Computed values

Calculations on C1 Ge1 Si1 Sn1 [Pmn21] (uniaxial strain ∥ [001]: +1%) with DFT (PBEsol) yield a mean atomic volume of 18.3 A^3/atom. Calculations on C1 Si4 Sn3 [Pm] with PET-MAD-S 1.6 (machine-learned potential) yield a mean atomic volume of 21.9 A^3/atom. Calculations on Al6 Co1 Ni1 Ru1 [Imm2] with PET-OMat-S (machine-learned potential) yield a lowest zone-center optical phonon frequency (negative if imaginary) of 83.86 cm^-1. Experimentally, unstrained S1 Zn1 (hexagonal (C6v)) has an electron mass of 0.28 m_e (single crystal). Calculations on S1 Zn1 [P63mc] ((0001)-plane biaxial strain: +1.6%, cell clamped out of plane) with DFT (PBEsol) yield an average electron effective mass of 0.16 m_0. Calculations on Ba2PbO4 [Pbam] with DFT (PBEsol) yield a harmonic mean of the directional hole effective masses of 1.649 m_0. As measured, unstrained SiC (P3m1) has a volume of 10.35 Å³/atom (diffraction). Calculations on 14H-SiC [P3m1] ((10-10) in-plane biaxial strain of +1%) with r2SCAN meta-GGA yield a mean atomic volume of 10.5 A^3/atom. Calculations on Ca1 Co2 O6 Zr1 [P4/mmm] with DFT (PBEsol) yield a density of 5.882 g/cm^3, a mean nearest-neighbor separation of 1.967 Å, a lattice parameter a of 3.605 Å, a cell length c of 7.499 Å and an average distance from the Ca site to its 20 nearest neighbors of 2.909 Å. Experiment gives Au (Fm-3m) a bulk modulus of 166 GPa (298 K). With PET-OMAD-S (machine-learned potential), we obtain for Au [Fm-3m] a B_0 of 161 GPa.